Simulation summary

crystal  symmetry  case  theory  remark  result  experiment
ThCr2Si2-type SrCo2Si2 (100) surface  I4/mmm, no. 139  3.9 Å film  BLYP  doubtful: it includes the strain energy of another functional's geometry  surface energy γ 1.2 J m-2  -
Ca3AgIn2 (110) surface  P4/mmm, no. 123  13.1 Å film  rev-vdW-DF2  doubtful  average DOS within approximately ±0.2 eV of the Fermi level 0.585 states/eV per atom  -
Sb2SeTe2  P2/m  sheet, 1 layer  r²SCAN+D3(BJ)  -  calculated band gap 0.8 eV  bulk Sb2SeTe2 (alloy, R-3m): band gap = 0.42 eV (98 K, FTIR)
Ti2Co3Al  Cmmm, no. 65  -  r2SCAN  -  lattice constant a 4.147 angstrom; b lattice parameter 12.44 angstrom; lattice constant c 2.953 angstrom  -